When ThCr2Si2-type LaNi2As2 (+0.75% (001) biaxial strain) is calculated with BLYP, the calculated energy band gap is 0.00 eV. We ran BEEF-vdW on Rh1 V4 in C2/m and found that its cell volume per atom is 13.5 Å³/atom. When Ba2 Bi1 Nb1 O6 in R-3 (-2% (0001) biaxial strain) is calculated with HSE06, the calculated energy band gap is 3.08 eV. As measured, Ba2 Bi1 Nb1 O6 (double perovskite, R-3) has a band gap of 2.8 eV (film, 300 K, UV-vis-NIR absorption). We ran r2SCAN+D3(BJ)-ATM on Cd1 Na2 Se4 Sn1 in I-4 and found that its hole effective mass (harmonic mean over directions) is 0.578 m0. When Ag1 Ga1 Hg2 S2 Se2 in Cm is calculated with HSE06, the calculated lowest direct bandgap is 0.682 eV and the hole effective mass (harmonic mean over directions) is 0.310 m0. We ran r2SCAN on Mn2P in P4/nmm (remark: not the ground state) and found that its average DOS within approximately ±0.2 eV of the Fermi level is 0.408 states/eV per atom, its spin polarization P close to the Fermi level is -39.24 % and its maximum local spin moment is 3.270 Bohr magnetons. In the lab, Mn2P (hexagonal, P-62m) shows an ordered moment of 0.02 μB (for Mn, 4.2 K, Mn I site). We ran PBEsol on CaInAlGe2 in P3m1 and found that its cell volume per atom is 22.8 Å³/atom. We ran rVV10 on ordered InSe0.75S0.25 in R3m (uniaxial [11-20] strain of -1%) (remark: without LO-TO splitting) and found that its highest phonon wavenumber at q = 0 (without LO–TO splitting) is 248 1/cm. We ran HSE06 on La1 Mn1 Si1 in P4/nmm (remark: doubtful; without LO-TO splitting) and found that its highest phonon wavenumber at q = 0 (without LO–TO splitting) is 252 1/cm. We ran PBEsol on H6 Ir1 Na1 Sr1 in P3m1 and found that its C33 is 48.28 GPa, its C44 is 6.93 GPa, its Poisson's ratio (Voigt–Reuss–Hill average) is 0.296, its aggregate compressional wave velocity VP is 3.247 km/s, its transverse acoustic velocity vT in polycrystalline form is 1.748 km/s and its Debye temperature (elastic) is 260.8 K. We ran PET-OMat-S (machine-learned potential) on TiRh in Cmmm and found that its cell volume per atom is 15.0 Å³/atom. Measurements on TiRh (P4/mmm) find a volume of 14.95 Å³/atom (diffraction). We ran HSE06 on chalcopyrite copper gallium ditelluride and found that its calculated energy band gap is 1.32 eV. In the lab, it shows a band gap of 1.23 eV (chalcopyrite). We ran PBEsol on Zr3RuCd2 in P4/mmm and found that its formation enthalpy is -0.27 eV/atom. When Si1 Ti3 in I4/mmm (lattice parameters set to Ti3Ge values) is calculated with r2SCAN, the room-temperature resistivity is 48.0 micro-ohm cm. We ran PBEsol on Al3 Au1 La3 Si2 in P-62m and found that its bulk modulus is 80 GPa. When ordered Sc0.5In0.5N in R-3m is calculated with LDA (VWN), the electron effective mass is 0.70 m0. We ran PET-OMat-S (machine-learned potential) on Cr4 Ga1 Ni1 S8 in F-43m and found that its frequency of the lowest Γ-point optical mode (negative values denote imaginary frequencies) is 136.1 1/cm. We ran vdW-DF3-opt1 on Ge1 Mg1 V1 in P4/nmm (at 6 gigapascals) and found that its average DOS within approximately ±0.2 eV of the Fermi level is 0.494 states/eV per atom. When Cu2 Pt1 in Fd-3m is calculated with SCAN (remark: doubtful: it includes the strain energy of another functional's geometry), the formation enthalpy is -0.05 eV/atom. We ran PBEsol on C1 Si1 Sn1 in P-3m1 (remark: without LO-TO splitting) and found that its highest phonon wavenumber at q = 0 (without LO–TO splitting) is 829 1/cm. We ran PBE0 on Pb1 Sn1 Te2 in P4/mmm and found that its calculated energy band gap is 1.14 eV. When Br1 Cl3 Cs1 O1 Ta1 in P1 is calculated with r2SCAN (remark: doubtful), the hole effective mass (harmonic mean over directions) is 2.100 m0. When Lu4 N2 S2 Se1 in C2/m is calculated with PBEsol, the cell volume per atom is 19.7 Å³/atom. We ran r2SCAN on Cu1 La1 Ni4 in F-43m and found that its frequency of the lowest Γ-point optical mode (negative values denote imaginary frequencies) is 84.19 1/cm.